DFT results

## RhFe (Cmmm)
DFT-LDA results
formation enthalpy: 0.21 eV/atom

## ordered Hf₀.₅Ti₀.₅O₂ (Cmmm)
HSEsol results
calculated E_gap: 3.70 eV
experiment: Hf0.5Ti0.5O2 (orthorhombic, Pbcn): optical gap = 3.42 eV (film, annealed, indirect allowed transition, XPS Hf:Ti 0.38:0.62, optical absorption)

## AlB2-type WB₂
revPBE results
calculated E_gap: 0.00 eV
experiment: WB2 (P63/mmc): band gap = 0 eV (metallic, no gap)

## Y₃Sc₄N₇ (Cm), ε_biax = -3% in the (001) plane
r2SCAN meta-GGA results
average volume per atom: 12.3 Å^3/atom